Computed values

According to r2SCAN+rVV10, BaGe$_{4}$O$_{9}$ in P321, no. 150 ((11$\bar{2}$0) plane strained biaxially by -0.8%) has a V/N of 13.0 Å3/atom. In experiments on unstrained BaGe4O9 (P3), the volume is 13.17 Å³/atom (diffraction).